Simulation summary

Formula, Space group, System, Functional, Remark, Result, experimental value
CaGdMg2, P4/mmm, (102) surface, r2SCAN+rVV10, -, vacuum work function 3.38 eV, -
In1 Sc1 Zn1, #186, -, r²SCAN, -, net magnetic moment μ 0.00 μB per atom, -
Zr2Ga3, Fdd2, (011) surface, GGA-PBEsol, -, surface energy per unit area 1.94 J m-2, -
Ce1 Ga1 Ni2, #51, -, r2SCAN+rVV10, -, elongation of the equilibrium crystal shape 1.13; flatness of the Wulff polyhedron 1.45; Wulff area fraction of the main facet family 30 %; surface energy weighted by Wulff facet area fractions 1.505 J m-2; formation energy ΔE_f for a 5 nm crystallite -0.292 eV per atom; sphericity of the Wulff shape 0.91, -
Nb2 O8 Ti1 Zn1, #8, -, r²SCAN, -, net magnetic moment μ 0.00 μB per atom, -
Ag16Al15SbTe8Se24, P1, (1-10) surface, r²SCAN, -, surface energy per unit area 0.37 J m-2, -
Ni1 O2 Pt1, #166, neutral missing O atom, r²SCAN, -, ΔM_tot per vacancy 0.14 μB, -
Cd2Si2BiP3, C2, (001) surface, r2SCAN+rVV10, -, ionization potential 4.46 eV, -
O4 Sn2 Ti1, #135, -, HSE06, -, theoretical minimum direct band gap 2.09 eV; theoretical fundamental gap including spin–orbit effects 2.05 eV; ρ 5.38 g/cm3; ΔE vs. competing phases 34 meV atom⁻¹, "optical gap 1.5 eV (roughly, the onset of the photovoltage, at an unstated temperature, by surface photovoltage spectroscopy, on a powder)"
SrZr2O5, Pnma, -, DD-r2SCANH with spin-orbit coupling, -, theoretical bandgap energy 6.84 eV, -
Ag16 Cu7 Na1 P8 S32, #82, -, r2SCANh, -, ΔH_f -0.35 eV per atom, -
(121) Al6 Cu6 Y1 surface, #71, -, r²SCAN, -, surface energy per unit area 1.73 J m-2, -
(010) Cd1 O3 Zn2 surface, #36, -, r2SCAN+rVV10, -, ionization potential 5.81 eV, -
As4 Sn1 Sr4, #218, -, HSE06, -, theoretical bandgap energy 1.43 eV, -
Y5Pb4, Cmce, (110) surface, r²SCAN, -, surface energy per unit area 1.07 J m-2, -
La3Ir4Ge4, Immm, -, r2SCAN+rVV10, -, elongation of the equilibrium crystal shape 1.07; flatness of the Wulff polyhedron 1.049; surface energy weighted by Wulff facet area fractions 1.51 J m-2; formation energy ΔE_f for a 5 nm crystallite -0.673 eV per atom; sphericity of the Wulff shape 0.95, -
As1 In1 O3, #160, -, r2SCAN+rVV10, -, ρ 5.14 g/cm3; ΔE vs. competing phases 50 meV atom⁻¹; crystal binding energy relative to isolated atoms 4.38 eV per atom, -
rock-salt PrBi, -, -, r2SCAN+rVV10, 4f moments left out, net magnetic moment μ 0.00 μB per atom, -
mullite-type Bi2Ga4O9, -, -, GGA-PBEsol, -, ΔH_f -1.72 eV per atom, -
CaTaN2, R-3m, -, r²SCAN, -, B_0 215 GPa, -
Ta3GaC2, P63/mmc, -, r2SCANh, -, ΔH_f -0.68 eV per atom, -
(010) Fe4 Mn1 Si3 surface, #38, -, r²SCAN, -, surface energy per unit area 2.07 J m-2, -
Ge1 In2 Te1, #122, -, HSEsol, -, cell volume per atom 31.7 Å^3/atom, -
Ca2RuSi2, Immm, -, r²SCAN, -, ΔH_f -0.56 eV per atom, -